Simulation summary

Ni3Be2Si4 [Pnnm] by r²SCAN => volume 12.2 Å³ per atom
hexagonal NaTaW2S6 [P-62m] by r²SCAN => volume 20.4 Å³ per atom
cubic YMgHgIn [F-43m] by GGA-PBEsol => volume 23.0 Å³ per atom
CuAlCl4 [P-42c] by rev-vdW-DF2 => volume 23.8 Å³ per atom; vs lab value: CuAlCl4 (Pna21): volume = 25.06 Å³/atom (293 K, diffraction)
orthorhombic K5Pd2As2 [Cmcm] by r2SCAN+rVV10 => volume 29.0 Å³ per atom
La3PCl3 [Pm-3m] by r²SCAN => volume 29.0 Å³ per atom
SeO2 [P42/mbc] by r2SCAN+rVV10 => volume 14.5 Å³ per atom; vs lab value: volume = 14.75 Å³/atom (286 K, diffraction)
rhombohedral CsCuF6 [R-3] by r2SCAN+rVV10 => volume 15.6 Å³ per atom
tetragonal Mg2SiTe4 [I-4] by r2SCAN+rVV10 => volume 32.2 Å³ per atom
SrGa2Te4 [I422] by r²SCAN => volume 33.5 Å³ per atom; vs lab value: SrGa2Te4 (Cccm): volume = 32.54 Å³/atom (diffraction)
monoclinic CaBe(CO3)2 [C2] by r2SCAN+rVV10 => volume 10.1 Å³ per atom
tetragonal TlAg(CN)2 [P4/mmm] by r²SCAN => volume 20.9 Å³ per atom
LiSbSe2 [R-3m] by r²SCAN => volume 23.2 Å³ per atom
orthorhombic MoGaB [Cmcm] by r²SCAN => volume 11.6 Å³ per atom
monoclinic CsKCdPb [P2_1/m] by r²SCAN => volume 43.2 Å³ per atom
orthorhombic LiIrAs2 [Pnnm] by r²SCAN => volume 15.3 Å³ per atom
tetragonal Li2SnBi [P4/mmm] by r2SCAN+rVV10 => volume 22.1 Å³ per atom
Mg2TlGa [Fm-3m] by GGA-PBEsol => volume 21.3 Å³ per atom
triclinic CsSi4(SeH)3Se7 [P1] by r2SCAN+rVV10 => volume 28.2 Å³ per atom
PbHfF6 [Cmme] by r²SCAN => volume 14.0 Å³ per atom
rhombohedral CdGeTe2 [R-3m] by HSE06+D3 => volume 25.8 Å³ per atom
rhombohedral BaTi3S6 [R-3] by LDA => volume 22.1 Å³ per atom
hexagonal YPtP [P-6m2] by r²SCAN => volume 19.0 Å³ per atom
tetragonal NaAgO [I4/mmm] by r2SCAN+rVV10 => volume 16.7 Å³ per atom; vs lab value: volume = 17.43 Å³/atom (diffraction)